First-principles data

[MACE-MPA-0 (machine-learned potential)] KO3Ta in Pm-3m, cubic, under biaxial strain of -0.5% in the (110) plane: mean atomic volume = 13.0 Å³ per atom; vs measured: unstrained KO3Ta (Pm-3m): volume 12.69 Å³/atom (298 K, diffraction)
[MACE-MPA-0 (machine-learned potential)] Al6Co2IrRh2Ru in Pmm2, orthorhombic, Pmm2 site ordering, fraction of unlike pairs = 50%: mean atomic volume = 13.0 Å³ per atom